Simulation summary

| Crystal | Space group | System | Theory | Remark | Result | observed |
|---|---|---|---|---|---|---|
| chalcopyrite magnesium silicon phosphide | I-42d | r²SCAN-relaxed geometry | G₀W₀@HSE06 | - | calculated smallest direct gap 2.49 eV | band gap = 2.03 eV (chalcopyrite) |
| CrVO4-type indium vanadate | - | - | optB88-vdW | - | shear modulus of a randomly oriented polycrystal 41.3 GPa; Young's modulus (isotropic average) 106 GPa; effective isotropic Poisson ratio 0.280; C11 198 GPa; C12 63.0 GPa; C13 71.2 GPa | - |
| L10 iron platinum | - | - | DFT (PBE) | - | ΔHf -0.2 eV/atom | formation enthalpy = -45.9 kJ/mol (give or take 0.02) |
| ErPt2 | Fd-3m | - | DFT (PBEsol) | - | ΔHf -1.1 eV/atom | formation enthalpy = -323.3 kJ/mol (powder, direct synthesis calorimetry) |
| dinickel boride | I4/mcm | - | r²SCAN+D4 | - | length of lattice vector a 4.912 Å; c lattice constant 4.199 Å | a = 4.99, c = 4.244 Å (CuAl2 type) |
| InTe | Fm-3m | - | PBE0 | - | length of lattice vector a 6.217 Å | a = 6.177 Å (298 K) |
| antifluorite potassium sulfide | - | - | r²SCAN+D3 | - | calculated smallest direct gap 3.04 eV | - |
| EuF2 | Fm-3m | - | BLYP | the same as its TO mode, since it is a metal in this method | Γ-point LO phonon wavenumber 155 cm^-1 | zone-centre LO phonon = 347 cm⁻¹ (fluorite, 298 K) |
| Pb2NbO2(SeO3)2Cl | P21 | - | revPBE | it relaxed far from the starting structure | V/N 19 Å³ per atom | volume = 16.40 Å³/atom (293 K, diffraction) |
| triclinic CuWO4 | P-1 | on the r2SCAN structure | HISS | - | calculated bandgap 4.5 eV | band gap = 2.3 eV (triclinic, wolframite-related, 300 K, optical absorption) |
| rutile-type osmium dioxide | - | - | SCAN | - | spin magnetic moment of Os 0.41 Bohr magnetons | - |
| α-strontium phosphate | R-3m | - | PBE+D3 | - | length of lattice vector a 5.400 Å; c lattice constant 19.833 Å | a = 5.389, c = 19.79 Å (rhombohedral, hexagonal axes) |
| B20 CoSi | P213 | - | optB86b-vdW | - | shear modulus of a randomly oriented polycrystal 118 GPa; Young's modulus (isotropic average) 301 GPa; effective isotropic Poisson ratio 0.277; C11 375 GPa; C12 150 GPa; C13 150 GPa | C11 = 354.3 GPa (single crystal, 6.5 K, sound velocities), C12 = 131.3 GPa (single crystal, 300 K) |
| Fe3Al2Si3O12 | Ia-3d | - | PBE+U | - | calculated bandgap 3.2 eV | - |
| rubidium graphite | Fddd | - | BLYP | - | ΔHf 0.0 eV/atom | formation enthalpy = -47.8 kJ/mol, or -0.055 eV/atom |
| Ba2YInTe5 | Cmc21 | geometry optimized at the r²SCAN+rVV10 level | r²SCANh | - | calculated bandgap 1.5 eV | band gap = 1.36 eV (powder, diffuse reflectance) |